| formula | space group | case | experiment | method | remark | result |
|---|---|---|---|---|---|---|
| NbSbO5 | Imma | temperature: 300 | - | Boltzmann equation in the hybrid HSE06 | - | HSE06 lattice thermal conductivity κ_lat at 300 K, averaged over x, y and z 16.6 W/m·K; lowest directional lattice thermal conductivity at 300 K from the Boltzmann transport equation with HSE06 7.84 W/m·K; lattice thermal conductivity anisotropy ratio κ_max/κ_min at 300 K (BTE, HSE06) 3.60; average fractional linewidth Γ/ω at T = 300 K from the HSE06 phonon BTE 2.00 %; ratio of coherences' conductivity κ_C to total lattice thermal conductivity at 300 K (Boltzmann equation, HSE06) 4.00 % |
| luzonite-type InGa3As4 | - | temperature: 300 | - | Boltzmann equation in the hybrid HSE06 | - | HSE06 lattice thermal conductivity κ_lat at 300 K, averaged over x, y and z 25.3 W/m·K; lowest directional lattice thermal conductivity at 300 K from the Boltzmann transport equation with HSE06 25.30 W/m·K; lattice thermal conductivity anisotropy ratio κ_max/κ_min at 300 K (BTE, HSE06) 1.00; average fractional linewidth Γ/ω at T = 300 K from the HSE06 phonon BTE 0.62 %; ratio of coherences' conductivity κ_C to total lattice thermal conductivity at 300 K (Boltzmann equation, HSE06) 0.65 % |
| Ca2V2O7 | C2/m | temperature: 300 | - | Boltzmann equation in the hybrid HSE06 | - | HSE06 lattice thermal conductivity κ_lat at 300 K, averaged over x, y and z 3.83 W/m·K; lowest directional lattice thermal conductivity at 300 K from the Boltzmann transport equation with HSE06 3.35 W/m·K; lattice thermal conductivity anisotropy ratio κ_max/κ_min at 300 K (BTE, HSE06) 1.32; average fractional linewidth Γ/ω at T = 300 K from the HSE06 phonon BTE 3.34 %; ratio of coherences' conductivity κ_C to total lattice thermal conductivity at 300 K (Boltzmann equation, HSE06) 10.62 % |
| ScGaTeO6 | P4_2nm, No. 102 | temperature: 300 | - | Boltzmann equation in the hybrid HSE06 | - | HSE06 lattice thermal conductivity κ_lat at 300 K, averaged over x, y and z 14.2 W/m·K; lowest directional lattice thermal conductivity at 300 K from the Boltzmann transport equation with HSE06 13.88 W/m·K; lattice thermal conductivity anisotropy ratio κ_max/κ_min at 300 K (BTE, HSE06) 1.07; average fractional linewidth Γ/ω at T = 300 K from the HSE06 phonon BTE 1.30 %; ratio of coherences' conductivity κ_C to total lattice thermal conductivity at 300 K (Boltzmann equation, HSE06) 3.03 % |
| Ac2O2(O2) | C2/m, No. 12 | temperature: 300 | - | Boltzmann equation in the hybrid HSE06 | - | HSE06 lattice thermal conductivity κ_lat at 300 K, averaged over x, y and z 8.1 W/m·K; lowest directional lattice thermal conductivity at 300 K from the Boltzmann transport equation with HSE06 6.00 W/m·K; lattice thermal conductivity anisotropy ratio κ_max/κ_min at 300 K (BTE, HSE06) 1.57; average fractional linewidth Γ/ω at T = 300 K from the HSE06 phonon BTE 2.40 %; ratio of coherences' conductivity κ_C to total lattice thermal conductivity at 300 K (Boltzmann equation, HSE06) 1.68 % |
| RuGa3 | P42/mnm | temperature: 300 | thermal conductivity = 7 W/(m K) (300 K, less the electrons' part, lattice part) | Boltzmann equation in the hybrid HSE06 | - | HSE06 lattice thermal conductivity κ_lat at 300 K, averaged over x, y and z 6.6 W/m·K; lowest directional lattice thermal conductivity at 300 K from the Boltzmann transport equation with HSE06 6.05 W/m·K; lattice thermal conductivity anisotropy ratio κ_max/κ_min at 300 K (BTE, HSE06) 1.12; average fractional linewidth Γ/ω at T = 300 K from the HSE06 phonon BTE 1.05 %; ratio of coherences' conductivity κ_C to total lattice thermal conductivity at 300 K (Boltzmann equation, HSE06) 4.07 % |
| calcite-type AlBO3 | R-3c, No. 167 | temperature: 300 | - | Boltzmann equation in the hybrid HSE06 | - | HSE06 lattice thermal conductivity κ_lat at 300 K, averaged over x, y and z 42.2 W/m·K; lowest directional lattice thermal conductivity at 300 K from the Boltzmann transport equation with HSE06 40.64 W/m·K; lattice thermal conductivity anisotropy ratio κ_max/κ_min at 300 K (BTE, HSE06) 1.06; average fractional linewidth Γ/ω at T = 300 K from the HSE06 phonon BTE 0.56 %; ratio of coherences' conductivity κ_C to total lattice thermal conductivity at 300 K (Boltzmann equation, HSE06) 1.09 % |
| NiGeO3 | R-3, No. 148 | temperature: 300 | - | Boltzmann equation in the hybrid HSE06 | without scattering by spins | HSE06 lattice thermal conductivity κ_lat at 300 K, averaged over x, y and z 16.8 W/m·K; lowest directional lattice thermal conductivity at 300 K from the Boltzmann transport equation with HSE06 15.27 W/m·K; lattice thermal conductivity anisotropy ratio κ_max/κ_min at 300 K (BTE, HSE06) 1.15 |